| Crystal | Space group | System | Theory | Remark | Result | observed |
|---|---|---|---|---|---|---|
| SnSiO4 | I41/amd | (110) surface, 4.6 Å film | PBE+D3(BJ) | - | electron affinity 6.14 eV | - |
| trigonal Te | P3_121 | (0001) surface, 7.9 Å thick | DFT-r2SCAN | - | surface energy 0.56 J/m2 | - |
| HfSSe | P-3m1 | neutral S vacancy, 24-atom simulation cell | PBE+D3(BJ) | - | mean outward shift of the defect site's first shell of neighbours 0.063 Å; largest shift of a host atom 0.063 Å | - |
| α-NaVO3 | - | (001) surface, 5.5 Å thick | DFT-PBEsol | - | mean distance to the nearest neighbour 1.795 Å; distance between the film's outermost nuclei 5.961 Å; shortest distance between two atoms 1.600 Å | - |
| beta-LiAlH4 | - | - | DFT (LDA) | - | calculated widest gap near the Fermi level 3.389 eV; calculated gap between filled and empty levels 3.389 eV | - |
| TaIrSi | Pnma | (010) surface, 7.6 Å thick | rev-vdW-DF2 | - | density of states within about 0.2 eV of the Fermi level 0.691 states/eV per atom | - |
| NiPt | R-3m | - | DFT-PBE | - | lattice constant a 2.715 Å; lattice constant c 12.75 Å; density 15.53 g/cm³; mean distance to the nearest neighbour 2.641 Å; shortest distance between two atoms 2.641 Å | - |
| cubic SrF2 | Fm-3m | (111) surface, 10.2 Å film | DFT-r2SCAN | - | surface energy 0.44 J/m2 | surface energy = 0.356 J/m² (single crystal, (111) face, cleavage) |
| Hf2N2O | I4/mmm | neutral N vacancy, 25-atom cell, from the pure elements | DFT-PBE | doubtful: it includes the strain energy of another functional's geometry | formation energy 4.46 eV | - |
| Ta2NbVO10 | Pm | - | PBEsol0 | - | calculated widest gap near the Fermi level 3.500 eV; calculated gap between filled and empty levels 3.500 eV | - |
| Bi2O2Se | I4/mmm | P-on-Se substitution, substitution level 1/5 | r2SCANh | - | calculated widest gap near the Fermi level 0.531 eV; calculated gap between filled and empty levels 0.000 eV; largest spin moment on one atom 0.497 μB | - |
| CsHg2 | Fd-3m | - | DFT-r2SCAN | doubtful | density of states within about 0.4 eV of the Fermi level 0.723 states/eV per atom | - |
| CaYAsS | P4/mmm | - | SevenNet-l3i5 (machine-learned potential) | - | volume 24.1 Å³/atom | - |
| Ta2O2F3 | C2/c | Sb-on-Ta substitution, substitution level 1/8 | DFT-r2SCAN | doubtful | density of states within about 0.4 eV of the Fermi level 0.243 states/eV per atom | - |
| BN | P-6m2 | sheet, 5 layers | PBE0@PBE | - | calculated smallest direct gap 6.596 eV | BN (hexagonal (h-BN), P63/mmc): smallest direct gap = 6.4 eV (film, 300 K, photocurrent spectroscopy) |
| ordered Sn0.5Ge0.25Si0.25 | - | (010)-oriented film, thickness t ≈ 8 Å (ordered-cell indices), C substitution at the outermost Ge sites | DFT-r2SCAN | - | calculated band gap 0.00 eV | - |
| PtPdSi2 | P2_1/m | (010) surface, 7.1 Å thick | vdW-DF-cx | - | work function 4.80 eV | - |
| orthorhombic LaGaO3 | Pnma | (100) surface, 5.5 Å thick | DFT-PBE | - | calculated smallest direct gap 2.881 eV | bulk LaGaO3 (Pnma): band gap = 4.4 eV |
| TiHfCN | R3m | Pb substituting for Hf, 1 in 7 | WC | - | density of states within about 0.4 eV of the Fermi level 0.312 states/eV per atom | - |
| ordered Sb2S1.5Te1.5 | Cm | freestanding sheet, 2L | PBE+D3(BJ) | - | ionization potential 4.90 eV | - |
| anatase TiO2 | I4_1/amd | (110) surface, 4.0 Å thick | DFT-PBE | - | electron affinity 4.13 eV | TiO2 (anatase, I41/amd): electron affinity = 3.9 eV |
| GaS | P6_3mc | freestanding sheet, 2L | PBE+D3(BJ) | - | cleavage energy 0.30 J/m2 | - |
| VSi2 | - | (001)-oriented film, roughly 10 Å in thickness, outermost V sites occupied by Nb | RPBE | - | work function 3.40 eV | - |
| Pt10TlInAsP | Pmm2 | - | PET-OMat-S (machine-learned potential) | - | volume 16.7 Å³/atom | - |
| LaNi2Si | R-3m | (11-20) surface, 6.0 Å thick | DFT-PBE | doubtful: it includes the strain energy of another functional's geometry | surface energy 1.41 J/m2 | - |
| CrSnO4 | Cmmm | (100) surface, 9.8 Å thick | DFT-PBEsol | - | mean distance to the nearest neighbour 1.900 Å; distance between the film's outermost nuclei 9.197 Å; shortest distance between two atoms 1.817 Å | - |
| In3P2As | P3m1 | (11-20) surface, 8.3 Å thick | revPBE+D3(BJ) | - | electron affinity 3.71 eV | - |
| LaMnRuSi2 | I-4m2 | - | PET-OMat-S (machine-learned potential) | - | formation energy -0.72 eV/atom | - |
| CdSnPSb | R3m | Se substituting for P, 1 in 7 | DFT-PBEsol | - | lattice constant a 4.375 Å; lattice constant c 21.50 Å; mean distance from the doped site to its 4 nearest neighbours 2.720 Å; change in volume per atom 1.410 % | - |
| CoNi3Si8 | Cmmm | neutral Si vacancy (next to 4 Ni), 24-atom simulation cell | DFT-PBE | - | density of states within about 0.4 eV of the Fermi level 0.264 states/eV per atom | - |
| NbN | P-3m1 | Cl substituting for N, 1 in 18 | DFT-r2SCAN | - | substitution energy 3.33 eV | - |
| CaCu5-type GdCo5 | - | - | DFT-PBEsol | not the ground state | density of states within about 0.4 eV of the Fermi level 1.485 states/eV per atom; spin polarisation near the Fermi level -64.93 %; largest spin moment on one atom 6.763 μB | - |